Simulation summary

| compound | space group | case | lab value | theory | V/N [Å³/atom] |
|---|---|---|---|---|---|
| 33R-SiC | R3m | - | SiC (P3m1): volume = 10.33 Å³/atom (diffraction) | r2SCAN meta-GGA | 10.3 |
| Sb2TaMoO8 | I-4 | - | - | SevenNet-l3i5 (machine-learned potential) | 13.1 |
| orthorhombic SiO2 | Cmcm, No. 63 | ε_biax = +1% in the (100) plane | unstrained SiO2 (P3221): volume = 13.03 Å³/atom (diffraction) | Tersoff (force field) | 19.8 |
| C40 VSi2 | - | ε_biax = +1% in the (0001) plane | unstrained VSi2 (P6422): volume = 12.82 Å³/atom (diffraction) | DFT (PBEsol) | 12.7 |
| γ-TiCu | - | at a pressure of 1.5 GPa | TiCu (P4/nmm) at ambient pressure: volume = 14.22 Å³/atom (diffraction) | PET-MAD-S 1.6 (machine-learned potential) | 14.0 |
| cubic Ti3Ag | Pm-3m, No. 221 | ε_biax = +2% in the (001) plane | unstrained Ti3Ag (P4/mmm): volume = 17.31 Å³/atom (diffraction) | EAM (force field) | 18.1 |
| orthorhombic BaPbO3 | - | - | volume = 15.44 Å³/atom (diffraction) | DFT (PBE) | 16.4 |
| double perovskite Ba2YNbO6 | - | ε_biax = +1.5% in the (001) plane | unstrained Ba2YNbO6 (Fm-3m): volume = 14.99 Å³/atom (diffraction) | DFT (PBE) | 15.7 |
| hcp Ir | P63/mmc | at 20 GPa | Ir (Fm-3m) at ambient pressure: volume = 14.15 Å³/atom (diffraction) | DFT (PBEsol) | 13.5 |
| cubic Cd2AgIn | F-43m, No. 216 | - | - | r2SCAN meta-GGA | 21.5 |
| cubic NiAgCuAl | F-43m, No. 216 | - | - | SevenNet-0 (machine-learned potential) | 13.6 |
| Sn2Si4C5Ge | Pm | - | - | DFT (PBEsol) | 13.2 |